{"compound": "Co₂VSi", "space_group": "Fm3̄m", "method": "r2SCAN", "density [g/cm³]": 7.33, "energy above competing phases [meV/atom]": -59, "cohesive energy [eV/atom]": 5.16, "states at Fermi level [per eV per atom]": 0.67}
{"compound": "Ruddlesden-Popper distrontium titanate", "experiment": "band gap = 3.25 eV (powder, photoelectrochemical photocurrent spectrum)", "method": "HSE06", "theoretical band gap [eV]": 3.54}
{"compound": "A15 Mo₃Ge", "system": "(100) slab", "method": "r2SCAN", "work function [eV]": 4.34}
{"compound": "Mg3MnTe4", "space_group": "Pmn21", "method": "HSE06", "theoretical band gap [eV]": 3.23}
{"compound": "La2IrB10", "space_group": "Pbam", "method": "r2SCAN", "formation energy [eV per atom]": -0.68}
{"compound": "churchite-(Y) (YPO₄·2H₂O)", "method": "HSE06+D3", "theoretical band gap [eV]": 7.87}
{"compound": "Sb₂(SO₃)₂(SO₄)", "space_group": "C2/c", "system": "(100) slab", "method": "r2SCAN", "ionization potential [eV]": 7.42}
{"compound": "Ba₂BN₂Br", "space_group": "R3̄m", "method": "r2SCAN", "formation energy [eV per atom]": -1.60}
{"compound": "titanite (calcium titanosilicate)", "space_group": "C2/c", "experiment": "volume = 11.43 Å³/atom (diffraction)", "method": "r2SCAN+rVV10", "volume [Å³ per atom]": 11.4}
{"compound": "MnCo5Al4", "space_group": "R-3m", "method": "r2SCAN", "volume [Å³ per atom]": 11.4}
{"compound": "BaLaSn", "space_group": "I4/mmm", "method": "G0W0@HSE06 with spin-orbit coupling", "inversion energy by G0W0 (negative if inverted) [eV]": -0.03, "margin of the class by G0W0 [eV]": 0.03}
{"compound": "NaGd4S5", "space_group": "Immm", "method": "r2SCAN", "density [g/cm³]": 6.12, "energy above competing phases [meV/atom]": -5, "cohesive energy [eV/atom]": 5.40, "states at Fermi level [per eV per atom]": 0.30}
{"compound": "MnPd₅", "space_group": "Cmmm", "method": "r2SCAN", "formation energy [eV per atom]": -0.26}
{"compound": "Cu₂CdSiSeS₃", "space_group": "Cm", "method": "r2SCAN", "net magnetic moment [μB per atom]": 0.00}
{"compound": "ordered Mg₀.₅Hg₀.₅Se", "space_group": "Pmn2₁", "method": "r2SCAN+rVV10", "shear modulus [GPa]": 15, "Young's modulus [GPa]": 40}
{"compound": "AgIBr4", "space_group": "C2/c", "method": "HSE06", "theoretical band gap [eV]": 2.86}
{"compound": "chalcopyrite ZnSiP2", "space_group": "I-42d", "method": "the RPA on a second structure type (on r2SCAN's orbitals)", "relative energy of the α-NaFeO2-type form by the RPA [meV per atom]": 427, "absolute RPA energy difference from the α-NaFeO2-type form [meV per atom]": 427}
{"compound": "LiSrGe₂", "space_group": "Pnma", "method": "r2SCAN", "bulk modulus [GPa]": 43}
{"compound": "Li8MnO6", "space_group": "R-3", "method": "r2SCAN", "bulk modulus [GPa]": 111}
{"compound": "Ba₂GeAs₂", "space_group": "P2₁/c", "method": "r2SCAN", "volume [Å³ per atom]": 31.8}
{"compound": "CuGe₂As₃", "space_group": "Cc", "method": "HSE06", "theoretical band gap [eV]": 0.09}
{"compound": "Ba₂SrWO₆", "space_group": "Fm3̄m", "method": "r2SCAN", "net magnetic moment [μB per atom]": 0.00}
{"compound": "NaSbI₄", "space_group": "P2/c", "method": "diffusion Monte Carlo on cohesion (with LDA's fixed nodes)", "cohesive energy by diffusion Monte Carlo [eV per atom]": 2.24}
{"compound": "Li3V5O8", "space_group": "R-3m", "method": "HSE06", "net magnetic moment [μB per atom]": 0.12}